Simulation summary

We ran vdW-DF2 on Zn5Cd2S5Te2 [R3m] and found that its atomic volume is 26.4 Å^3/atom.
When ordered Zr0.25Ti0.75S2 [R-3m] is calculated with HISS, the atomic volume is 20.6 Å^3/atom.
We ran GGA-PBEsol on MgHfZnGa [Pmmm] (+1.5% biaxial strain in the (010) plane) and found that its atomic volume is 17.4 Å^3/atom.
When NiGa2Se4 [I-42m] is calculated with GGA-PBEsol, the atomic volume is 22.2 Å^3/atom.
We ran GGA-PBEsol on CuAl4 [R-3m] and found that its atomic volume is 15.0 Å^3/atom.
When CaAgZnSi2 (calcium silver zinc silicide) [I-4m2] is calculated with DFT-LDA, the atomic volume is 17.5 Å^3/atom.
Measurements on Ag3AsS4 (Pmn21) find a volume of 22.33 Å³/atom (diffraction). We ran GGA-PBEsol on silver thioarsenate [Pmn2_1] and found that its atomic volume is 21.7 Å^3/atom.
We ran SevenNet-0+D3(BJ) (machine-learned potential) on H2As2ZrO6 [P-3] and found that its atomic volume is 13.5 Å^3/atom.
When HfAuAl [F-43m] is calculated with SCAN, the atomic volume is 19.9 Å^3/atom.
When the Ta-Mo-Ru-Pt compound TaMoRuPt [Pmmm] is calculated with PET-MAD-S 1.6 (machine-learned potential), the atomic volume is 15.3 Å^3/atom.
Experimentally, unstrained VNi3 (I4/mmm) has a volume of 11.31 Å³/atom (diffraction). When D022 VNi3 [I4/mmm] (-1.5% biaxial strain in the (001) plane) is calculated with TM, the atomic volume is 10.7 Å^3/atom.
In experiments on unstrained Sr2Ge (Pnma), the volume is 33.67 Å³/atom (diffraction). When distrontium germanide [Fm-3m] (-0.5% uniaxial strain along [111]) is calculated with AM05, the atomic volume is 36.5 Å^3/atom.
When MgGe2S2Se [I4/mmm] is calculated with PET-OMAD-S (machine-learned potential), the atomic volume is 19.5 Å^3/atom.
When Hf3O (hafnium oxide) [R-3c] is calculated with HSE06 hybrid DFT, the atomic volume is 17.3 Å^3/atom.
When NaTe (sodium telluride) [R3m] is calculated with r2SCAN meta-GGA, the atomic volume is 32.3 Å^3/atom.
We ran r2SCAN+SOC on ScV2N (scandium vanadium nitride) [Cmmm] and found that its atomic volume is 13.1 Å^3/atom.
When Y3Sc2InN6 [C2/m] is calculated with MACE-MPA-0+D3(BJ) (machine-learned potential), the atomic volume is 13.1 Å^3/atom.
We ran PET-OMat-S (machine-learned potential) on ordered Mg0.4Cd0.6S [Cm] and found that its atomic volume is 24.9 Å^3/atom.
We ran MS-PBEl on the Pd-Au compound PdAu7 [Fm-3m] and found that its atomic volume is 16.7 Å^3/atom.
When AuBa2O2Cl [R-3m] is calculated with r2SCAN meta-GGA, the atomic volume is 26.0 Å^3/atom.
When LuMgNS [P4/mmm] is calculated with GGA-PBEsol, the atomic volume is 15.3 Å^3/atom.
When Y2La2GePTe2 [P2/m] is calculated with r2SCAN meta-GGA, the atomic volume is 29.5 Å^3/atom.
Measurements on Mg3La (Fm-3m) find a volume of 26.16 Å³/atom (diffraction). When the Mg-La compound Mg3La [Fm-3m] is calculated with vdW-DF-cx, the atomic volume is 26.0 Å^3/atom.
When Hg3Cd2S3Se2 [Imm2] (-2.4% biaxial strain in the (001) plane) is calculated with Stillinger-Weber (force field), the atomic volume is 25.5 Å^3/atom.